* Ca2FN (space group I41/amd): hybrid DFT (HSE06) average volume per atom 15.5 Å3/atom
* La17RuScSi18Zn17 (space group Cm): DFT (r2SCAN) average volume per atom 22.4 Å3/atom
* orthorhombic perovskite AlO3Sc: PBE0 average volume per atom 9.2 Å3/atom [experimental value: volume = 9.30 Å³/atom (diffraction)]
* Ga2La (space group P6/mmm): DFT (r2SCAN) average volume per atom 23.9 Å3/atom [experimental value: volume = 23.72 Å³/atom (293 K, diffraction)]
* Al6Gd5LaO18 (space group P21/m): DFT (r2SCAN) average volume per atom 10.5 Å3/atom
* Pd2TiZn (space group Fm-3m): DFT (r2SCAN) average volume per atom 14.7 Å3/atom
* Al31SbSn16Te16 (space group P2): HSEsol average volume per atom 29.7 Å3/atom
* Rb2S9Sc6 (space group P-31m): DFT (r2SCAN) average volume per atom 23.1 Å3/atom
* CsSc2ThAsTe3 (space group R3m): DFT (r2SCAN) average volume per atom 30.9 Å3/atom
* AsN50Ta29 (space group Amm2), no spin: DFT (r2SCAN) average volume per atom 12.8 Å3/atom
* HfN3Sm2 (space group C2/m): DFT (r2SCAN) average volume per atom 14.3 Å3/atom
* N6Th5 (space group C2/m): DFT (r2SCAN) average volume per atom 17.3 Å3/atom
* RbLiMn2As2 (space group P4/nmm): DFT (r2SCAN) average volume per atom 22.4 Å3/atom
* SV5W4 (space group Cmcm): DFT (r2SCAN) average volume per atom 14.2 Å3/atom
* LiAgCdGeS4 (space group I-4): DFT (r2SCAN) average volume per atom 22.1 Å3/atom
* Rb2NaLiSrCa3I12 (space group C2): r²SCAN+rVV10 average volume per atom 43.4 Å3/atom